PET-MAD-S 1.6 (machine-learned potential) run on CdP2 in I4122 finished: V/N = 22.6 Å³ per atom [measured: CdP2 (Pna21): volume = 23.07 Å³/atom (diffraction)]
DFT-PBE run on SnGeSiS6 in Cc, -2% biaxial strain in the (001) plane finished: ΔE vs. the undeformed cell = 2.432 meV per atom, mean in-plane normal stress in the tension-positive convention = -0.688 GPa
DFT-HSE06 run on orthorhombic mercuric sulfate in Pmn21, No. 31 finished: theoretical smallest direct gap = 3.712 eV
PET-OMat-S (machine-learned potential) run on monoclinic PtNi3GeSi3 in Pm, No. 6, (010) biaxial strain, ε = +2.4% finished: ΔE vs. the undeformed cell = 4.965 meV per atom, mean in-plane normal stress in the tension-positive convention = 2.593 GPa
PBE+D3(BJ) run on orthorhombic niobium tungsten selenide (NbW3Se8) in Imm2, No. 44, P = 6 GPa finished: largest Se–ligand distance in the first coordination shell = 2.549 Å, dilatation ΔV/V = -8.079 %
PET-OMat-S (machine-learned potential) run on GaAl2Sb3 in P3m1 finished: V/N = 30.2 Å³ per atom
PET-MAD-S 1.6+D3(BJ) (machine-learned potential) run on AgPO3 in Fd-3m finished: VRH shear modulus G = 100.7 GPa, VRH-averaged elastic modulus E = 263.1 GPa, single-crystal elastic constant C11 = 329.5 GPa, single-crystal elastic constant C12 = 175.0 GPa, single-crystal elastic constant C44 = 120.2 GPa, Poisson's ratio (Hill) = 0.306
DFT-PBEsol run on orthorhombic sodium lanthanum ruthenium oxide (NaLaRu2O6) in Amm2, No. 38, (001) biaxial strain, ε = +1% finished: electronic DOS in a window of about ±0.2 eV centered on the Fermi energy = 0.614 states/eV per atom, spin polarization P close to the Fermi level = -6.64 %, maximum local spin moment = 0.330 μB
MACE-MPA-0 (machine-learned potential) run on Ti5C2N3 in I4/mmm finished: lowest zone-center optical phonon frequency (negative if imaginary) = 153.2 cm⁻¹
PBE+D3(BJ) run on AlB3N4 in Imm2, at 2 GPa finished: V/N = 9.4 Å³ per atom
DFT (LDA) run on monoclinic cobalt platinum nickel silicide (CoPtNi2Si4) in Pm, No. 6 (remark: doubtful: it includes the strain energy of another functional's geometry) finished: ΔEf = -0.66 eV atom⁻¹
Vashishta (force field) run on indium(III) phosphide, (110) biaxial strain, ε = +1.2% finished: V/N = 25.6 Å³ per atom [measured: unstrained InP (F-43m): volume = 25.03 Å³/atom (diffraction)]
PBE+D3(BJ) run on monoclinic HfZrBr4Cl4 in P2, No. 3, +1.5% [100] uniaxial strain finished: ΔE vs. the undeformed cell = 0.536 meV per atom, tension-positive uniaxial stress = 0.448 GPa
DFT-PBEsol run on 2H delafossite copper gallium oxide finished: lowest zone-center optical phonon frequency (negative if imaginary) = 54.26 cm⁻¹
DFT-r2SCAN run on monoclinic Sn2HfGeN4 in Cm, No. 8 finished: theoretical smallest direct gap = 1.850 eV
DFT-PBEsol run on trigonal molybdenum tungsten aluminum nitride (MoWAl2N4) in P3m1, No. 156, -0.75% [0001] uniaxial strain finished: electronic DOS in a window of about ±0.4 eV centered on the Fermi energy = 0.586 states/eV per atom, ΔE vs. the undeformed cell = 0.983 meV per atom, tension-positive uniaxial stress = -3.318 GPa